Calculated properties

- Mg2Si (Fm-3m): PET-OMAD-S (machine-learned potential) (remark: without LO-TO splitting) highest Γ-point phonon frequency 279 cm⁻¹ [experiment: highest zone-centre phonon = 267 cm⁻¹ (at 300 K)]
- SrMnO3 (P6_3/mmc), constrained to the BaMnO3 lattice: r²SCAN (remark: without LO-TO splitting) highest Γ-point phonon frequency 674 cm⁻¹ [experiment: unstrained SrMnO3 (Pm-3m): highest zone-centre phonon = 508 cm⁻¹ (polycrystal, 95.8% dense, 80 K, Raman)]
- ZnCdSn2O6 (R3): MACE-MPA-0 (machine-learned potential) (remark: without LO-TO splitting) highest Γ-point phonon frequency 585 cm⁻¹
- Mg2CdHgTe4 (Cm): PET-OMat-S (machine-learned potential) (remark: without LO-TO splitting) highest Γ-point phonon frequency 247 cm⁻¹
- PtSSe, two-dimensional crystal: PBEsol (remark: without LO-TO splitting) highest Γ-point phonon frequency 320 cm⁻¹
- TiHfGe2Si2 (C2): PET-OMAD-S (machine-learned potential) (remark: without LO-TO splitting) highest Γ-point phonon frequency 357 cm⁻¹
- AlB2-type TiB2 (P6/mmm), -2% equibiaxial strain in (11-20): PBEsol (remark: without LO-TO splitting) highest Γ-point phonon frequency 953 cm⁻¹
- MgCdS2 (P3m1), -3% strain applied along the [11-20] axis: PBEsol (remark: without LO-TO splitting) highest Γ-point phonon frequency 338 cm⁻¹
- alpha-quartz GeO2 (P3_221): PBEsol (remark: without LO-TO splitting) highest Γ-point phonon frequency 903 cm⁻¹ [experiment: highest zone-centre phonon = 960 cm⁻¹ (Raman)]
- Cd2SSe (R3m), -1% biaxial strain in the (0001) plane: SevenNet-l3i5+D3(BJ) (machine-learned potential) (remark: without LO-TO splitting) highest Γ-point phonon frequency 262 cm⁻¹
- L10 MnGa (P4/mmm): PBEsol (remark: without LO-TO splitting) highest Γ-point phonon frequency 273 cm⁻¹
- SnGe3 (P3m1), [1-100]–[11-20] shear strain: +3%: GFN1-xTB (tight binding) (remark: without LO-TO splitting) highest Γ-point phonon frequency 242 cm⁻¹